Simulation summary

Within r²SCAN+U, Li2MnP4O12 (Pnma) is found to have a highest magnetic moment on any atom of 4.22 μ_B, a saturation magnetic polarisation Js of 0.00 T and a magnetic energy difference ΔE = E_other − EFM (lowest-energy other order) of -1 meV per magnetic atom. Within r²SCAN+U, VSiO4 (Cmcm, orthorhombic) is found to have a highest magnetic moment on any atom of 0.81 μ_B, a saturation magnetic polarisation Js of 0.00 T and a magnetic energy difference ΔE = E_other − EFM (lowest-energy other order) of -1 meV per magnetic atom. Within r2SCAN, YMnWO6 (Pna21, orthorhombic) (remark: the magnetic order is undecided) is found to have a highest magnetic moment on any atom of 3.21 μ_B, a saturation magnetic polarisation Js of 0.45 T and a magnetic energy difference ΔE = E_other − EFM (lowest-energy other order) of 1 meV per magnetic atom. Within HSE06, Mn2SiO4 (Pnma) is found to have a highest magnetic moment on any atom of 4.26 μ_B, a saturation magnetic polarisation Js of 0.00 T and a magnetic energy difference ΔE = E_other − EFM (lowest-energy other order) of -27 meV per magnetic atom. As measured, it has an ordered moment of 4.33 μB (tephroite, single crystal, for Mn, 20 K, M2 site, antiferromagnetic component, in applied magnetic field, polarized neutron diffraction). Ag4VWO8 (F-43m, cubic) was studied in r2SCAN (remark: the magnetic order is undecided), where its highest magnetic moment on any atom equals 0.12 μ_B, its saturation magnetic polarisation Js equals 0.06 T, its absolute value of the spin polarization at EF equals 74 % and its magnetic energy difference ΔE = E_other − EFM (lowest-energy other order) equals 3 meV per magnetic atom. Sr3Ca2As3 (P63/mcm) was studied in r²SCAN+rVV10 (remark: the magnetic order is undecided), where its highest magnetic moment on any atom equals 0.06 μ_B, its saturation magnetic polarisation Js equals 0.05 T and its absolute value of the spin polarization at EF equals 29 %. Within r2SCAN, Mn2AlSiAs4 (I-4, tetragonal) is found to have a highest magnetic moment on any atom of 4.13 μ_B, a saturation magnetic polarisation Js of 0.57 T, an absolute value of the spin polarization at EF of 100 % and a magnetic energy difference ΔE = E_other − EFM (lowest-energy other order) of 18 meV per magnetic atom. Within r²SCAN+rVV10, Ba4InC6H4 (P-3m1, trigonal) (remark: the magnetic order is undecided) is found to have a highest magnetic moment on any atom of 0.15 μ_B, a saturation magnetic polarisation Js of 0.02 T, an absolute value of the spin polarization at EF of 27 % and a magnetic energy difference ΔE = E_other − EFM (lowest-energy other order) of 0.0 meV per magnetic atom. Cu4MgO5 (I4/m) was studied in r2SCAN, where its highest magnetic moment on any atom equals 0.58 μ_B, its saturation magnetic polarisation Js equals 0.00 T and its magnetic energy difference ΔE = E_other − EFM (lowest-energy other order) equals -61 meV per magnetic atom. Hf3TaVSi3N (P-31m, trigonal) was studied in r2SCAN (remark: the magnetic order is undecided), where its highest magnetic moment on any atom equals 0.22 μ_B, its saturation magnetic polarisation Js equals 0.02 T, its absolute value of the spin polarization at EF equals 4 % and its magnetic energy difference ΔE = E_other − EFM (lowest-energy other order) equals 0.4 meV per magnetic atom. CoTi3O7 (P-1, triclinic) was studied in r2SCAN, where its highest magnetic moment on any atom equals 2.46 μ_B and its magnetic energy difference ΔE = E_other − EFM (lowest-energy other order) equals -10 meV per magnetic atom. Within r2SCAN, CoIr3 (Pm-3m, cubic) is found to have a highest magnetic moment on any atom of 2.04 μ_B, a saturation magnetic polarisation Js of 0.00 T, an absolute value of the spin polarization at EF of 0.00 % and a magnetic energy difference ΔE = E_other − EFM (lowest-energy other order) of -56 meV per magnetic atom. Within r2SCAN, Cs2Ag (P42/mnm, tetragonal) is found to have a highest magnetic moment on any atom of 0.06 μ_B, a saturation magnetic polarisation Js of 0.04 T and an absolute value of the spin polarization at EF of 5 %. CuMg15Ni16O32 (I4/mmm, tetragonal) was studied in r²SCAN+U (remark: the magnetic order is undecided), where its highest magnetic moment on any atom equals 1.65 μ_B, its saturation magnetic polarisation Js equals 0.02 T and its magnetic energy difference ΔE = E_other − EFM (lowest-energy other order) equals -119 meV per magnetic atom. Co6GeSi (P4/mmm, tetragonal) was studied in r2SCAN, where its highest magnetic moment on any atom equals 1.98 μ_B, its saturation magnetic polarisation Js equals 1.18 T, its absolute value of the spin polarization at EF equals 29 % and its magnetic energy difference ΔE = E_other − EFM (lowest-energy other order) equals 130 meV per magnetic atom. Within HSE06, KGd11BiCu3O24 (P1, triclinic) (remark: the magnetic order is undecided) is found to have a highest magnetic moment on any atom of 6.87 μ_B, a saturation magnetic polarisation Js of 0.15 T and a magnetic energy difference ΔE = E_other − EFM (lowest-energy other order) of -1.6 meV per magnetic atom. TaNb2O6 (Pbcn, orthorhombic) was studied in r2SCAN (remark: the magnetic order is undecided), where its highest magnetic moment on any atom equals 0.28 μ_B, its saturation magnetic polarisation Js equals 0.14 T, its absolute value of the spin polarization at EF equals 62 % and its magnetic energy difference ΔE = E_other − EFM (lowest-energy other order) equals 1 meV per magnetic atom. Within r2SCAN, Al38VN39 (P31m, trigonal) (remark: the magnetic order is undecided) is found to have a highest magnetic moment on any atom of 1.46 μ_B, a saturation magnetic polarisation Js of 0.03 T and a magnetic energy difference ΔE = E_other − EFM (lowest-energy other order) of 0.0 meV per magnetic atom. Within r²SCAN+U, CaMnHfO4 (Pmc21) is found to have a highest magnetic moment on any atom of 4.23 μ_B, a saturation magnetic polarisation Js of 0.00 T and a magnetic energy difference ΔE = E_other − EFM (lowest-energy other order) of -12 meV per magnetic atom. CuV2O6 (I-42d, tetragonal) was studied in HSE06, where its highest magnetic moment on any atom equals 0.76 μ_B, its saturation magnetic polarisation Js equals 0.00 T and its magnetic energy difference ΔE = E_other − EFM (lowest-energy other order) equals -3 meV per magnetic atom. In the lab, CuV2O6 (triclinic, P-1) shows an ordered moment of 0.72 μB (for Cu, 0 K, powder neutron diffraction with NMR extrapolation). Within r2SCAN, NbCoAl (Pnma, orthorhombic) is found to have a highest magnetic moment on any atom of 1.47 μ_B, a saturation magnetic polarisation Js of 0.44 T, an absolute value of the spin polarization at EF of 18 % and a magnetic energy difference ΔE = E_other − EFM (lowest-energy other order) of 5 meV per magnetic atom. FeVO4-I was studied in r²SCAN+U+rVV10, where its highest magnetic moment on any atom equals 3.98 μ_B, its saturation magnetic polarisation Js equals 0.00 T and its magnetic energy difference ΔE = E_other − EFM (lowest-energy other order) equals -11 meV per magnetic atom. Experiment gives it an ordered moment of 4.51 μB (for Fe, the largest of three sites, along the ellipse's major axis, at 2 K, by neutron diffraction). Ni6Al2O9 (P-31m) was studied in r²SCAN+U, where its highest magnetic moment on any atom equals 1.65 μ_B, its saturation magnetic polarisation Js equals 0.00 T and its magnetic energy difference ΔE = E_other − EFM (lowest-energy other order) equals -61 meV per magnetic atom. Within HSE06, Gd3O(CO3)3(OH) (R32, rhombohedral) (remark: the magnetic order is undecided) is found to have a highest magnetic moment on any atom of 6.83 μ_B, a saturation magnetic polarisation Js of 0.00 T and a magnetic energy difference ΔE = E_other − EFM (lowest-energy other order) of 0.0 meV per magnetic atom. Within r2SCAN, SrTbIr4 (R-3m) (remark: 4f moments left out) is found to have a highest magnetic moment on any atom of 0.18 μ_B, a saturation magnetic polarisation Js of 0.04 T, an absolute value of the spin polarization at EF of 19 % and a magnetic energy difference ΔE = E_other − EFM (lowest-energy other order) of 4 meV per magnetic atom. Within r2SCAN, Li5CoIr3 (P-62m) (remark: the magnetic order is undecided) is found to have a highest magnetic moment on any atom of 1.83 μ_B, a saturation magnetic polarisation Js of 0.27 T, an absolute value of the spin polarization at EF of 21 % and a magnetic energy difference ΔE = E_other − EFM (lowest-energy other order) of 2 meV per magnetic atom. Ba3GeO (R-3, rhombohedral) was studied in r2SCAN (remark: the magnetic order is undecided), where its highest magnetic moment on any atom equals 0.21 μ_B, its saturation magnetic polarisation Js equals 0.00 T, its absolute value of the spin polarization at EF equals 0.00 % and its magnetic energy difference ΔE = E_other − EFM (lowest-energy other order) equals -1 meV per magnetic atom. Within r²SCAN+U, Cu2Be3O5 (I-4m2, tetragonal) is found to have a highest magnetic moment on any atom of 0.65 μ_B, a saturation magnetic polarisation Js of 0.00 T and a magnetic energy difference ΔE = E_other − EFM (lowest-energy other order) of -6 meV per magnetic atom. NiAs2O4 (P42/mbc, tetragonal) was studied in r2SCAN, where its highest magnetic moment on any atom equals 1.64 μ_B, its saturation magnetic polarisation Js equals 0.00 T and its magnetic energy difference ΔE = E_other − EFM (lowest-energy other order) equals -12 meV per magnetic atom. Sr5Rh16O32 (Cm) was studied in r2SCAN (remark: the magnetic order is undecided), where its highest magnetic moment on any atom equals 0.24 μ_B, its saturation magnetic polarisation Js equals 0.00 T, its absolute value of the spin polarization at EF equals 4 % and its magnetic energy difference ΔE = E_other − EFM (lowest-energy other order) equals 0.0 meV per magnetic atom. TiFe3Co2N (P4/mmm, tetragonal) was studied in r2SCAN, where its highest magnetic moment on any atom equals 3.10 μ_B, its saturation magnetic polarisation Js equals 1.82 T, its absolute value of the spin polarization at EF equals 38 % and its magnetic energy difference ΔE = E_other − EFM (lowest-energy other order) equals 37 meV per magnetic atom. Al2TeS4 (P4/mcc, tetragonal) was studied in r2SCAN (remark: the magnetic order is undecided), where its highest magnetic moment on any atom equals 0.26 μ_B, its saturation magnetic polarisation Js equals 0.05 T and its absolute value of the spin polarization at EF equals 85 %.